DFT results

We ran MACE-MPA-0 (machine-learned potential) on ordered Rb₀.₅K₁.₅S (P4̄m2) and found that its bulk modulus B0 is 16 GPa.
When RhPtCuAl (Pmmm) is calculated with PBEsol, the N(E) within ~0.2 eV of EF is 0.408 states/eV per atom, the average Fermi velocity is 3.674 10⁵ m/s, the modulus of rigidity (Hill average) is 76.72 GPa, the Young's modulus (Voigt–Reuss–Hill average) is 206.1 GPa, the Poisson's ratio (Hill) is 0.343 and the longitudinal wave velocity of the polycrystalline aggregate is 5.122 km/s.
When Mo₃N₂ (R3̄m) is calculated with LDA (VWN), the N(E) within ~0.2 eV of EF is 0.566 states/eV per atom.
When BaSrRhGe (R3m) is calculated with optB88-vdW, the volume is 34.3 Å^3/atom.
We ran r²SCAN on ordered Cs₀.₅K₀.₂₅Rb₀.₂₅CaSb (I4mm) (-0.5% axial strain in the [100] direction) and found that its lowest zone-center optical phonon frequency (negative if imaginary) is 37.54 cm⁻¹, its ε∞ (isotropic average) is 5.500 and its isotropically averaged refractive index n(λ → ∞) is 2.345.
When ordered In₀.₂₅Ga₀.₅Al₀.₂₅As (P3m1) is calculated with PET-MAD-S 1.6 (machine-learned potential) (remark: without LO-TO splitting), the highest-frequency Γ mode without LO–TO splitting is 369 cm⁻¹.
When C40 CrSi₂ (P6₂22) (+3% axial strain in the [112̄0] direction) is calculated with HSE06, the volume is 11.7 Å^3/atom. Experiment gives unstrained CrSi2 (P6422) a volume of 12.02 Å³/atom (diffraction).
We ran r²SCAN on Sc₂Cu₂Zn (Immm) and found that its resistivity ρ at 300 K is 34.8 μΩ cm.